First-principles data

1. Nb2O5 (space group Pbam): PBE+D3(BJ) volume 17 Å³/atom; vs measured: Nb2O5 (C2/c): volume = 11.91 Å³/atom (diffraction)
2. TaC (space group P6_3/mmc): PBEsol volume 13 Å³/atom; vs measured: TaC (Fm-3m): volume = 11.04 Å³/atom (diffraction)
3. rock-salt SnP (space group Fm-3m), +1.5% uniaxial strain along [001]: PBE+D3(BJ) volume 22 Å³/atom
4. rutile VO2 (space group P42/mnm): r²SCAN+D3(BJ)-ATM volume 10 Å³/atom; vs measured: volume = 9.77 Å³/atom (diffraction)
5. MoSeTe (space group P-6m2): rev-vdW-DF2 volume 23 Å³/atom
6. Co2ZnAs (space group Fm-3m): PBE volume 12 Å³/atom
7. wurtzite SiC, initial structure: wurtzite: r²SCAN+D3(BJ) volume 10 Å³/atom; vs measured: volume = 10.34 Å³/atom (diffraction)
8. CaCdZnSb2 (space group P3m1), ε_biax = -1% in the (0001) plane: PBEsol volume 26 Å³/atom
9. ZrSi3C2Ge2 (space group Cmm2), at 5 gigapascals: GFN1-xTB (tight binding) volume 16 Å³/atom
10. Y4AsO4Cl (space group P2/m), -1% strain applied along the [010] axis: MACE-MPA-0+D3(BJ) (machine-learned potential) volume 17 Å³/atom
11. CuGaSn (space group I4mm): AM05 volume 18 Å³/atom
12. LaRh2InSn (space group I4mm): PBEsol volume 22 Å³/atom
13. GaLuO3 (space group Imm2): PBE volume 12 Å³/atom
14. SrCaHf2O6 (space group P4/mmm), at 3 GPa: PBE volume 14 Å³/atom
15. ordered Sn0.25Ge0.625Si0.125 (space group P3m1), +2.25% strain applied along the [0001] axis: LDA volume 25 Å³/atom
16. Hf2MoN3 (space group P-3m1): r2SCAN volume 11 Å³/atom